(11-20) Al1 In1 O3 surface (R3c, rhombohedral), 5.2 Å film by DFT (LDA) (remark: doubtful: it includes the strain energy of another functional's geometry) -> surface energy σ 1.55 J/m2
hexagonal Gd₂O₃ (P-3m1, trigonal) by MACE-MPA-0 (machine-learned potential) -> cell volume per atom 14.4 A^3/atom; vs measured: Gd2O3 (Ia-3): volume 15.70 Å³/atom (diffraction)